Simulation summary

In experiments on unstrained MgGeO3 (Pbca), the optical gap is 5.68 eV (polycrystal, 295 K, diffuse reflectance). Calculations on MgGeO3 [R-3] (on the lattice of MgTiO3) with r2SCANh yield a computed VBM–CBM gap of 4.79 eV.

Calculations on Na3CuO2 [Ibam] (-2.4% biaxial strain in the (001) plane, other dimensions held) with PET-OMat-S (machine-learned potential) yield an energy difference ΔE with respect to the unstrained lattice of 7.061 meV/atom and an average in-plane normal stress (+ tensile, − compressive) of -3.552 GPa.

Calculations on 1T-platinum ditelluride with rev-vdW-DF2 yield a ρ × λ parallel to the c axis of 17.51 10⁻¹⁶ Ω m².

Calculations on Sc2GeSiO7 [Cm] with PBEsol yield a computed smallest valence-to-conduction band gap at the same k-point of 4.418 eV.

With PBEsol, we obtain for MoHfSr₂N₄ [C2/m] an electronic density of states near the Fermi level (within about 0.2 eV) of 0.452 states/eV per atom.

Experimentally, unstrained HfO2 (P21/c) has a volume of 11.53 Å³/atom (diffraction). Calculations on HfO2 [P42/nmc] (+4.5% biaxial strain in the (001) plane) with PBE yield a volume of 12.2 Å3/atom.

With BLYP, we obtain for GeSiN2O [Cc] (+1% uniaxial strain along [010]) (remark: doubtful) a directionally averaged hole effective mass (harmonic mean) of 2.774 m_e.

Calculations on tetragonal perovskite strontium stannate (+0.75% strain applied along the [001] axis) with PBEsol yield a me* of 0.29 m_e.

Calculations on HfAl₂BaO₆ [Imm2] with PBE yield a formation energy from the elements of -2.93 eV atom⁻¹.

Calculations on Ni₃Zr₂Ca₂O₈ [I4/mmm] with PBEsol yield a calculated density of 5.249 g/cm^3, a ⟨dNN⟩ of 2.014 Å, a lattice parameter a of 3.791 Å, a lattice parameter c of 24.95 Å and an average of the 4 shortest interatomic distances from the Ca site of 2.176 Å.

Calculations on SnHgSeTe [Pmm2] (+1.5% uniaxial strain along [010]) with rSCAN yield a volume of 29.3 Å3/atom.

Calculations on NbAlAs₂Cl₂ [P2/m] with r2SCAN+rVV10 (remark: doubtful: the k-mesh, or the interpolation on it, may be too coarse) yield an electronic density of states near the Fermi level (within about 0.2 eV) of 0.435 states/eV per atom.

Calculations on Bi₂MnY [I4/mmm] with MACE-MPA-0 (machine-learned potential) yield a Voigt–Reuss–Hill shear modulus of 22.90 GPa, a Young's modulus (Voigt–Reuss–Hill average) of 60.58 GPa, an elastic stiffness coefficient c11 of 86.26 GPa, an elastic stiffness coefficient c12 of 48.58 GPa, an elastic stiffness coefficient c13 of 41.08 GPa and an elastic stiffness coefficient c33 of 79.84 GPa.

With PET-MAD-S 1.6 (machine-learned potential), we obtain for LiSbS₂ [R3̄m] a bulk modulus B of 45 GPa.

Calculations on RhPt₃ [Cmmm] with PET-OMAD-S (machine-learned potential) yield a volume of 14.6 Å3/atom.

Calculations on GaAl2Bi3 [Imm2] with r2SCAN yield a calculated density of 6.456 g/cm^3, a ⟨dNN⟩ of 2.752 Å, a lattice parameter a of 4.509 Å, a length of lattice vector b of 13.50 Å, a lattice parameter c of 6.346 Å and an average of the 4 shortest interatomic distances from the Bi site of 2.755 Å.

With PET-OMat-S (machine-learned potential), we obtain for K3CoF6 [Fm-3m] a volume of 16.7 Å3/atom.

With PBEsol, we obtain for Al₄YBN₆ [P3m1] a computed VBM–CBM gap of 2.65 eV.

Measurements on In0.5Ga0.5N (alloy, wurtzite, P63mc) find a band gap of 1.75 eV (film, 295 K, optical absorption). Calculations on InGaN2 [P3m1] (+1.2% uniaxial strain along [0001]) with AM05 yield a computed VBM–CBM gap of 0.27 eV.

With PBE, we obtain for Mo2Cr [P-3m1] a calculated density of 9.100 g/cm^3, a ⟨dNN⟩ of 2.560 Å, a lattice parameter a of 2.914 Å, a lattice parameter c of 6.051 Å and an average of the 12 shortest interatomic distances from the Mo site of 2.788 Å.

Calculations on TiZrI₈ [C2] (-1.5% biaxial (100) strain at constant perpendicular cell length) with LDA yield a computed VBM–CBM gap of 1.00 eV.

With PBE+U, we obtain for KVTeO4 [P63] a volume of 19.0 Å3/atom.

Calculations on LiGa2 [Fm-3m] with PBE yield a lowest zone-center optical phonon frequency (negative if imaginary) of 102.9 cm^-1.

With GW (G₀W₀@PBEsol), we obtain for barium aluminum niobate [Fm3̄m] a computed smallest valence-to-conduction band gap at the same k-point of 4.630 eV.